| Crystal | Space group | Case | Theory | Remark | Result | experiment |
|---|---|---|---|---|---|---|
| TaZn3 | P-6m2 | - | r2SCAN meta-GGA | - | volume 15.5 Å³ per atom | - |
| C1 Hf3 N3 Nb1 | P3m1, No. 156 | - | PET-OMat-S (machine-learned potential) | without LO-TO splitting | ω_max(Γ) 684 cm-1 | - |
| Pd-Al compound PdAl₂ | P-62m, No. 189 | - | MS-B86bl | - | volume 15.2 Å³ per atom | - |
| AuAlSe2 | I-42d | - | MACE-MPA-0 (machine-learned potential) | - | volume 24.9 Å³ per atom | - |
| Mg-Hf-Zr compound Mg₃HfZr₅ | Cm, No. 8 | - | DFT (PBEsol) | - | E_f 0.04 eV/atom | - |
| ordered Cd₀.₅Zn₀.₅Te | Pmm2, No. 25 | +1% equibiaxial strain in (001) | PET-OMat-S (machine-learned potential) | - | volume 33.1 Å³ per atom | - |
| Mg2LaTaO6 | R-3 | - | HSE06 hybrid DFT | - | calculated minimum direct energy gap 5.890 eV | - |
| Ba1 O8 S2 Sr1 | R-3, No. 148 | at 15 gigapascals | DFT (PBEsol) | - | volume 11.9 Å³ per atom | - |
| Ag2Al2TeSe3 | C2 | - | HSE06 hybrid DFT | doubtful: it includes the strain energy of another functional's geometry | excess enthalpy over a mechanical mixture of I-42d AgAlTe₂ and I-42d AgAlSe₂ 9.675 meV per atom | - |
| Pt-Ni compound PtNi₅ | P-6m2, No. 187 | - | HSEsol | - | calculated band gap 0.00 eV | - |
| ordered In₀.₂₅Al₀.₇₅N | Pmm2, No. 25 | - | r2SCAN meta-GGA | - | frequency of the lowest Γ-point optical mode (negative values denote imaginary frequencies) 144.2 cm-1; ⟨ε_∞⟩ 4.897; long-wavelength index of refraction (isotropic average) 2.213 | - |
| strontium lutetium silver selenide SrLuAgSe₃ | Cmcm, No. 63 | - | DFT (PBEsol) | - | volume 24.0 Å³ per atom | - |
| potassium zinc aluminum sulfide KZn₂AlS₄ | I-42m, No. 121 | - | DFT (PBEsol) | - | volume 21.8 Å³ per atom | - |
| Sc2ZnAl3 | Pmm2 | - | r2SCAN meta-GGA | - | E_f -0.51 eV/atom | - |
| ordered In₀.₆Ga₀.₄P | Imm2, No. 44 | - | PET-MAD-S 1.6 (machine-learned potential) | - | frequency of the lowest Γ-point optical mode (negative values denote imaginary frequencies) 60.94 cm-1; isotropic average of the lattice thermal conductivity tensor at room temperature 35.32 W/(m K); isotopically pure lattice thermal conductivity κ_pure at room temperature, averaged over x, y and z 36.02 W/(m K) | - |
| HfSn3Zr4O2 | Fmmm | - | mBEEF | - | E_f -1.01 eV/atom | - |
| B6 P1 Sb5 | P31m, No. 157 | - | DFT (PBEsol) | - | Vickers hardness (empirical model) 14.68 GPa; longitudinal sound velocity v_l (polycrystalline) 6.442 km s⁻¹; aggregate shear-wave velocity V_S 4.063 km s⁻¹; elastic-constant Debye temperature T_D 522.3 K | - |
| hafnium tin selenide Hf₂SnSe₆ | P-3m1, No. 164 | - | DFT (PBEsol) | doubtful: it includes the strain energy of another functional's geometry | E_f -1.00 eV/atom | - |
| HRhS2 | Pmn21 | -2% biaxial strain in the (010) plane | rVV10 | - | strain energy 6.817 meV per atom; average in-plane stress (tensile positive) -3.411 GPa | - |
| As1 Nb3 P5 Ta2 V1 | Cm, No. 8 | - | SevenNet-0 (machine-learned potential) | - | arithmetic mean of the Voigt and Reuss shear moduli 60.86 GPa; Young's modulus E in the Hill approximation 162.0 GPa; highest Γ-point phonon frequency of the simulation cell 330.1 cm-1; excess enthalpy over a mechanical mixture of Cm Ta₂Nb₄AsP₅ and Cm Ta₂V₄AsP₅ 9.230 meV per atom; Voigt-Reuss-Hill Poisson ratio ν_VRH 0.331; longitudinal sound velocity v_l (polycrystalline) 5.503 km s⁻¹ | - |
| Ga3Al2Bi4Sb | P1 | - | r2SCAN meta-GGA | - | density of states within about 0.4 eV of the Fermi energy 0.043 states/eV per atom; highest Γ-point phonon frequency of the simulation cell 291.3 cm-1; excess enthalpy over a mechanical mixture of C2 Ga₃Al₂Sb₅ and C2 Ga₃Al₂Bi₅ 4.146 meV per atom | - |
| calcium scandium sulfide CaScS₂ | P4/mmm, No. 123 | - | PET-MAD-S 1.6 (machine-learned potential) | - | incompressibility 76 GPa | - |
| Ir-Cu-Ga compound Ir₂CuGa | Fm-3m, No. 225 | - | MS0 | - | calculated band gap 0.00 eV | - |
| ω-Ti | - | - | PET-OMat-S (machine-learned potential) | - | volume 17.1 Å³ per atom | Ti (P63/mmc): volume 17.66 Å³/atom (diffraction) |
| Mg2 O4 Si1 | Fddd, No. 70 | - | r2SCAN meta-GGA | - | ρ_calc 3.206 g/cm^3; average distance from each atom to its closest neighbor 1.735 Å; a-axis lattice constant 5.827 Å; lattice parameter b 9.288 Å; length of lattice vector c 10.77 Å; average of the 6 shortest interatomic distances from the Mg site 2.158 Å | Mg2 O4 Si1 (forsterite, Pnma): density 3.2 g/cm³ (specific gravity) |
| ZnC₄H₄SeS₃ | P1, No. 1 | - | HSE06 hybrid DFT | - | calculated band gap 2.99 eV | - |
| Sr-Mg compound Sr₅Mg | R32, No. 155 | - | r2SCAN meta-GGA | - | volume 49.8 Å³ per atom | - |
| inverse Heusler Mn₂RuSn | F-43m, No. 216 | - | DFT (PBEsol) | doubtful; without LO-TO splitting | ω_max(Γ) 244 cm-1 | - |
| ScAgSe2 | P2/m | - | DFT (PBEsol) | - | electron effective mass m* 0.59 mₑ | - |
| FePb2 | Fmmm | - | r2SCAN meta-GGA | doubtful: the cell isn't fully relaxed | density of states within about 0.4 eV of the Fermi energy 0.614 states/eV per atom; maximum local spin moment 2.987 μ_B | - |
| KHCl2 | R-3m | - | r2SCAN meta-GGA | without LO-TO splitting | ω_max(Γ) 811 cm-1 | - |
| Pb3 Se1 Sn2 Te4 | I4mm, No. 107 | at 6 gigapascals | HSE06 hybrid DFT | doubtful: the gap is so narrow that the bands may be crossed or inverted | calculated minimum direct energy gap 0.065 eV | - |